Ni3Zn5 (Cmmm) was studied in r²SCAN, where its volume equals 12.1 Å³/atom.
CoRhZnGe (F-43m) was studied in r²SCAN, where its volume equals 12.7 Å³/atom.
NaLiCaCl4 (Imma, No. 74) was studied in r2SCAN+rVV10, where its volume equals 23.9 Å³/atom.
Within r²SCAN, MgMo4Rh5 (P4/mmm, No. 123) is found to have a volume of 14.6 Å³/atom.
Within r²SCAN, AgBi2RuO8 (Cmmm) is found to have a volume of 13.0 Å³/atom.
Lu2Fe3Si5 (P4/mnc) was studied in r²SCAN, where its volume equals 13.9 Å³/atom.
Within r2SCAN+rVV10, Tl2LaBiSe4 (P2/m, No. 10) is found to have a volume of 30.6 Å³/atom.
Within r²SCAN, TiTaCAs (P-6m2, No. 187) is found to have a volume of 13.7 Å³/atom.
Within r²SCAN, La2Co2Te (P6_3/mmc, No. 194) is found to have a volume of 25.7 Å³/atom.
Within r2SCAN+rVV10, C16H19FO (P21) is found to have a volume of 8.2 Å³/atom.
SrRhSn3 (I4mm) was studied in r²SCAN, where its volume equals 25.7 Å³/atom.
Within r²SCAN, Sr3Mg2P4 (C2/m, No. 12) is found to have a volume of 24.5 Å³/atom.
Within r²SCAN, Sr2Ir4GeAs3 (P-4m2, No. 115) is found to have a volume of 18.6 Å³/atom.
Within r²SCAN, Y8Ni (P-62m, No. 189) is found to have a volume of 30.0 Å³/atom.
Within r²SCAN, Ni5RuRh4 (C2/m) is found to have a volume of 12.3 Å³/atom.
Measurements on Mn5Si3 (P63/mcm) find a volume of 12.44 Å³/atom (diffraction). Mn5Si3 (I4/mcm) was studied in r²SCAN, where its volume equals 12.8 Å³/atom.
Experimentally, Na9Sn4 (Cmcm) has a volume of 28.99 Å³/atom (diffraction). Na9Sn4 (P63/mmc) was studied in r²SCAN, where its volume equals 27.9 Å³/atom.
Within r²SCAN, CaAgGe2 (P21/m) is found to have a volume of 21.2 Å³/atom.
As measured, Ag6Si2O7 (P21) has a volume of 13.73 Å³/atom (diffraction). Within r²SCAN, Ag6Si2O7 (P21) is found to have a volume of 13.8 Å³/atom.
Co3Ni8 (C2/m, No. 12) was studied in r²SCAN, where its volume equals 10.6 Å³/atom.
Within r²SCAN, TaV2Ru3 (P4/mmm, No. 123) is found to have a volume of 14.2 Å³/atom.
Within r2SCAN+rVV10, Sm2(Se2O5)2(SeO3) (P2_1/c, No. 14) is found to have a volume of 14.9 Å³/atom.
NaCaFe2Si4O12 (P1) was studied in r2SCAN+U, where its volume equals 11.0 Å³/atom.
Within r²SCAN, Cu4PtO5 (P2/m, No. 10) is found to have a volume of 11.2 Å³/atom.